DFT results

platinum (Pt) | r2SCAN meta-GGA | elastic modulus C44: 70.57 GPa | ν (Hill average): 0.399 | isotropic aggregate VP: 4.032 km s⁻¹ | polycrystalline transverse sound velocity: 1.655 km s⁻¹ | θD from elastic constants: 224.1 K; vs lab value: C44 76 GPa (fcc), Poisson's ratio 0.38 (polycrystal, 295 K), longitudinal speed of sound 3.96 km/s (polycrystal, 293 K), transverse speed of sound 1.73 km/s (293 K), Debye temperature 229 K
Sb2AsS2 (C2/m), (100) biaxial strain, ε = +3% | optPBE-vdW | computed min. direct gap: 0.492 eV
Ga2SbP2As (Pmm2) | DFT (PBEsol) | mean density of states in a window of roughly ±0.4 eV centred on EF: 0.424 states/eV per atom
C18H18Cl2N2O2 (P-1), -1% biaxial strain in the (010) plane | r²SCAN+rVV10 | mean atomic volume: 9.5 Å3/atom; vs lab value: unstrained C18H18Cl2N2O2 (P-1): volume 10.47 Å³/atom (295 K, diffraction)